Simulation summary

Crystal; Space group; Case; Functional; Remark; Result; measured
PbCa₂; Fm3̄m, #225; -; HSE06; -; calculated bandgap energy 0.98 eV; PbCa2 (phase not stated): band gap = 0.46 eV (298 K, from conductivity slope or optical absorption edge, not stated which)
GaIn₄P₅; Imm2, #44; ε_[001] = -3.6%, uniaxial; MACE-MPA-0 (machine-learned potential); -; "total energy per atom referenced to zero strain 5.648 meV/atom; axial stress under uniaxial loading (tensile positive) -1.971 GPa"; -
InTaS₂; P6₃/mmc, #194; -; PBE; -; "ρ_calc 6.922 g/cm³; mean nearest-neighbour distance 2.588 Å; length of lattice vector a 3.336 Å; c 17.91 Å; average distance from the In site to its 2 nearest neighbors 2.921 Å"; -
NbSiC2; P3m1; -; PBE; -; near-Fermi-level density of states (DOS, window half-width ≈ 0.4 eV) 0.413 states/eV per atom; -
Ti₃MgSr₄O₁₀; I4̄m2, #119; -; PBE; -; cell volume per atom 13.9 Å³ per atom; -
NbW2MoS5Te3; Pm; -1% biaxial strain in the (001) plane; rev-vdW-DF2; -; cell volume per atom 20.6 Å³ per atom; -
Dion–Jacobson layered perovskite Nb₂LaCsO₇; -; ε_[001] = +2.25%, uniaxial; PBEsol; -; "length of lattice vector a 3.863 Å; c 11.50 Å; ρ_calc 5.511 g/cm³; mean nearest-neighbour distance 2.105 Å; shortest La–X distance (X in the first shell) 2.674 Å; maximum first-shell bond length around lanthanum 2.732 Å"; unstrained Nb2LaCsO7 (P4/mmm): a = 3.908, c = 11.16 Å (296 K, diffraction)
NbFeBa₂O₆; P4/mmm, #123; ordered P4/mmm structure with 33% unlike-atom pairs; HSE06; not the ground state; magnetic moment per atom 0.50 Bohr magnetons per atom; -